Calculated properties

At the RPBE level, α-H₂Mg shows a calculated E_gap of 3.85 eV.

According to WC, WMnB8 (space group P2/m) has a calculated E_gap of 0.00 eV.

At the SCAN level, ordered Mg₀.₅Zn₀.₅Al₂O₄ (space group F4̄3m) (pressurized to 20 GPa) shows a calculated E_gap of 5.70 eV.

According to HSE06+D3(BJ), B3PSb2 (space group P3m1) (+1% biaxial strain in the (0001) plane) has a calculated E_gap of 1.11 eV.

At the DFT-HSE06 level, ordered Mg₀.₇₅Cd₀.₂₅S₀.₇₅Se₀.₂₅ (space group Amm2) shows a calculated E_gap of 2.89 eV.

At the DFT-r2SCAN level, ordered Sn₀.₂₅Ge₀.₅Si₀.₂₅O₂ (space group P2/m) shows a calculated E_gap of 2.47 eV.

At the GLLB-SC level, a free-standing 2D crystal of ordered InTe₀.₂₅S₀.₇₅ shows a calculated E_gap of 2.88 eV.

According to DFT-r2SCAN, Hf₂MoN₃ (space group P3̄m1) (biaxial ε_∥ = +2.4%, (0001) plane) has a calculated E_gap of 0.00 eV.

At the DFT-r2SCAN level, GeO₆SiTi (space group P2) ([010] axis strained uniaxially by -3%) shows a calculated E_gap of 4.83 eV.

According to HSE06@PBE, AsGa₆P₅ (space group P4̄m2) ([100] axis strained uniaxially by +0.5%) has a calculated E_gap of 2.09 eV.

According to DFT-PBEsol, MgZn3O4 (space group P3m1) (+2% biaxial strain in the (0001) plane) has a calculated E_gap of 1.11 eV. In the lab, MgZn3O4 (alloy, P63mc) shows a band gap of 3.83 eV (film, optical absorption).

At the HSE06@PBE level, BiIn₂O₆Y (space group P3̄m1) (+4.5% biaxial strain parallel to (0001), zero out-of-plane strain) shows a calculated E_gap of 2.42 eV.

At the DFT-PBEsol level, Co₂Fe₆Ni₃Pt (space group Pm) shows a calculated E_gap of 0.00 eV.

At the HSE06@PBE level, ordered Cd₀.₇₅Zn₀.₂₅S (space group Cm) shows a calculated E_gap of 2.29 eV.

According to DFT (LDA), PbSeTeZn (space group R3m) has a calculated E_gap of 0.80 eV.

According to DFT-HSE06, B₆InN₇ (space group Fmm2) has a calculated E_gap of 4.14 eV.

At the PBE+D3(BJ) level, zinc-blende CdTe shows a calculated E_gap of 0.74 eV. In experiments on CdTe (F-43m), the band gap is 1.5 eV (sphalerite, at Γ).

At the DFT-r2SCAN level, B2 FeRh (space group Pm-3m) (-3% biaxial strain in the (001) plane) shows a calculated E_gap of 0.00 eV.

According to RPBE, elpasolite Br₆Cs₂LaLi (space group Fm3̄m) has a calculated E_gap of 3.65 eV.

At the GLLB-SC level, InNPSc (space group P3m1) (biaxial ε_∥ = +0.75%, (0001) plane) shows a calculated E_gap of 1.83 eV.

According to HSE06@PBE, C₅GeSi₆ (space group P31m) (biaxial ε_∥ = +1%, (0001) plane) has a calculated E_gap of 2.24 eV.

At the HSE06@PBE level, ordered Sn₀.₀₆₂₅Ge₀.₀₆₂₅Si₀.₈₇₅ (space group P4̄2m) (biaxial ε_∥ = +0.8%, (001) plane) shows a calculated E_gap of 0.83 eV.

According to PBE+D3, BiCuO₂ (space group P4mm) has a calculated E_gap of 0.00 eV.

At the GLLB-SC level, HfS₄Sn (space group P3m1) (sheared by +1.5% between the [11̄00] and [112̄0] axes) shows a calculated E_gap of 2.19 eV.